DFT results

1. Mn₂O(PO₄) (space group C2/c): r2SCAN+U shifted to the HSE06 gap refractive index n (λ → ∞) 1.96, clamped-ion dielectric permittivity ε(∞) 3.85, n(589 nm) 2.57, long-wavelength Δn 0.317, optical birefringence at 589 nm 1.338, direct absorption edge (α = 1 μm⁻¹) 2.10 eV
2. Rb₂Fe(SO₄)₂·6H₂O (space group P2₁/c): r2SCAN+U shifted to the HSE06 gap refractive index n (λ → ∞) 1.52, clamped-ion dielectric permittivity ε(∞) 2.31, n(589 nm) 1.53, long-wavelength Δn 0.013, optical birefringence at 589 nm 0.014, Abbe coefficient 74; vs experiment: refractive index 1.4791 (single crystal, at 656 nm, least principal value), size of the birefringence 0.0162 (monoclinic Tutton's salt, single crystal, at 589 nm)
3. Bi₂Sn₃S₈ (space group C2/m): r2SCAN+rVV10 shifted to the HSE06 gap refractive index n (λ → ∞) 3.21, clamped-ion dielectric permittivity ε(∞) 10.3, n(589 nm) 3.50, long-wavelength Δn 0.598, optical birefringence at 589 nm 0.502, direct absorption edge (α = 1 μm⁻¹) 1.06 eV
4. Rb₂Bi(IO₃)₅ (space group Aem2): r2SCAN shifted to the HSE06 gap refractive index n (λ → ∞) 1.98, clamped-ion dielectric permittivity ε(∞) 3.90, n(589 nm) 2.03, long-wavelength Δn 0.044, optical birefringence at 589 nm 0.049, Abbe coefficient 23
5. VF₄ (vanadium tetrafluoride) (space group P2₁/c): r2SCAN+U+rVV10 shifted to the HSE06 gap refractive index n (λ → ∞) 1.69, clamped-ion dielectric permittivity ε(∞) 2.84, n(589 nm) 1.71, long-wavelength Δn 0.255, optical birefringence at 589 nm 0.274, Abbe coefficient 34
6. Ba₄Ti₂IrO₁₀ (space group Cmce): r2SCAN shifted to the HSE06 gap refractive index n (λ → ∞) 2.15, clamped-ion dielectric permittivity ε(∞) 4.60, n(589 nm) 2.22, long-wavelength Δn 0.120, optical birefringence at 589 nm 0.131, direct absorption edge (α = 1 μm⁻¹) 2.36 eV
7. C₅H₅NCl₂ (space group P2₁/m): r2SCAN+rVV10 shifted to the HSE06 gap refractive index n (λ → ∞) 1.80, clamped-ion dielectric permittivity ε(∞) 3.24, n(589 nm) 1.85, long-wavelength Δn 0.436, optical birefringence at 589 nm 0.481, Abbe coefficient 22
8. C2H3K2O5P (space group P21/c): r2SCAN+rVV10 shifted to the HSE06 gap refractive index n (λ → ∞) 1.58, clamped-ion dielectric permittivity ε(∞) 2.48, n(589 nm) 1.59, long-wavelength Δn 0.055, optical birefringence at 589 nm 0.057, Abbe coefficient 67
9. CsAgPdBr₆ (space group P312): r2SCAN+rVV10 shifted to the HSE06 gap refractive index n (λ → ∞) 2.25, clamped-ion dielectric permittivity ε(∞) 5.06, n(589 nm) 2.26, long-wavelength Δn 0.215, optical birefringence at 589 nm 0.060, direct absorption edge (α = 1 μm⁻¹) 1.40 eV
10. AgF (silver fluoride) (space group P6₃/mmc): r2SCAN shifted to the HSE06 gap refractive index n (λ → ∞) 1.76, clamped-ion dielectric permittivity ε(∞) 3.09, n(589 nm) 1.92, long-wavelength Δn 0.046, optical birefringence at 589 nm 0.058, direct absorption edge (α = 1 μm⁻¹) 2.16 eV; vs experiment: AgF (Fm-3m): electronic permittivity 2.99; AgF (phase not stated): refractive index 1.73 (long-wavelength limit, n infinity)
11. Rb₃TiF₈ (space group Cmcm): r2SCAN shifted to the HSE06 gap refractive index n (λ → ∞) 1.46, clamped-ion dielectric permittivity ε(∞) 2.14, n(589 nm) 1.48, long-wavelength Δn 0.095, optical birefringence at 589 nm 0.109, Abbe coefficient 47
12. RbKGa₃ (space group I4/mmm): r2SCAN shifted to the HSE06 gap refractive index n (λ → ∞) 3.88, clamped-ion dielectric permittivity ε(∞) 15.0, n(589 nm) 5.07, long-wavelength Δn 0.410, optical birefringence at 589 nm 1.369, direct absorption edge (α = 1 μm⁻¹) 0.96 eV
13. CsScNpS₅ (space group Cmcm): r2SCAN+rVV10 shifted to the HSE06 gap refractive index n (λ → ∞) 2.40, clamped-ion dielectric permittivity ε(∞) 5.77, n(589 nm) 2.69, long-wavelength Δn 0.161, optical birefringence at 589 nm 0.398, direct absorption edge (α = 1 μm⁻¹) 2.01 eV
14. KBaB₅O₉ (space group P2₁/c): r2SCAN shifted to the HSE06 gap refractive index n (λ → ∞) 1.58, clamped-ion dielectric permittivity ε(∞) 2.49, n(589 nm) 1.59, long-wavelength Δn 0.030, optical birefringence at 589 nm 0.031, Abbe coefficient 77
15. CuTi3Sn2(PO4)6 (space group P1): r2SCAN+U shifted to the HSE06 gap refractive index n (λ → ∞) 1.78, clamped-ion dielectric permittivity ε(∞) 3.19, n(589 nm) 1.81, long-wavelength Δn 0.030, optical birefringence at 589 nm 0.032, Abbe coefficient 37
16. Rb₂BaNpS₄ (space group P2/m): r2SCAN+rVV10 shifted to the HSE06 gap refractive index n (λ → ∞) 2.09, clamped-ion dielectric permittivity ε(∞) 4.37, n(589 nm) 2.21, long-wavelength Δn 0.162, optical birefringence at 589 nm 0.224, direct absorption edge (α = 1 μm⁻¹) 2.48 eV
17. CaZrSi2O7 (space group C2): r2SCAN shifted to the HSE06 gap refractive index n (λ → ∞) 1.74, clamped-ion dielectric permittivity ε(∞) 3.01, n(589 nm) 1.76, long-wavelength Δn 0.046, optical birefringence at 589 nm 0.048, Abbe coefficient 56; vs experiment: refractive index 1.736 (gittinsite, at 589 nm)
18. Tl₆Se₂S (space group C2/m): r2SCAN+rVV10 shifted to the HSE06 gap refractive index n (λ → ∞) 3.61, clamped-ion dielectric permittivity ε(∞) 13.0, n(589 nm) 4.76, long-wavelength Δn 0.154, optical birefringence at 589 nm 0.375, direct absorption edge (α = 1 μm⁻¹) 1.32 eV
19. K₂NaPuBr₆ (space group P2₁/c): r2SCAN+rVV10 shifted to the HSE06 gap refractive index n (λ → ∞) 1.68, clamped-ion dielectric permittivity ε(∞) 2.83, n(589 nm) 1.70, long-wavelength Δn 0.009, optical birefringence at 589 nm 0.010, Abbe coefficient 44
20. Nd₂WO₆ (neodymium oxytungstate) (space group C2/c): r2SCAN shifted to the HSE06 gap refractive index n (λ → ∞) 2.06, clamped-ion dielectric permittivity ε(∞) 4.24, n(589 nm) 2.11, long-wavelength Δn 0.075, optical birefringence at 589 nm 0.084, Abbe coefficient 33
21. C₁₁H₁₁AgN₂O₃S (space group P1̄): r2SCAN+rVV10 shifted to the HSE06 gap refractive index n (λ → ∞) 1.80, clamped-ion dielectric permittivity ε(∞) 3.24, n(589 nm) 1.85, long-wavelength Δn 0.285, optical birefringence at 589 nm 0.302, direct absorption edge (α = 1 μm⁻¹) 2.64 eV
22. Rb₂NaLaCl₆ (space group P2₁/c): r2SCAN+rVV10 shifted to the HSE06 gap refractive index n (λ → ∞) 1.62, clamped-ion dielectric permittivity ε(∞) 2.62, n(589 nm) 1.64, long-wavelength Δn 0.004, optical birefringence at 589 nm 0.004, Abbe coefficient 49
23. BaAu2GeTe2Se2 (space group C2): r2SCAN+rVV10 shifted to the HSE06 gap refractive index n (λ → ∞) 3.08, clamped-ion dielectric permittivity ε(∞) 9.52, n(589 nm) 3.30, long-wavelength Δn 0.346, optical birefringence at 589 nm 0.372, direct absorption edge (α = 1 μm⁻¹) 0.85 eV
24. C2H6S2 (space group P21/c): r2SCAN+rVV10 shifted to the HSE06 gap refractive index n (λ → ∞) 1.76, clamped-ion dielectric permittivity ε(∞) 3.11, n(589 nm) 1.79, long-wavelength Δn 0.142, optical birefringence at 589 nm 0.157, Abbe coefficient 36